K4Li2TiGe4O13 (P4nc): theory against experiment

Volume. Calculations give 14.45 Å³/atom with r2SCAN meta-GGA. In the lab it is 14.52 Å³/atom (293 K, diffraction).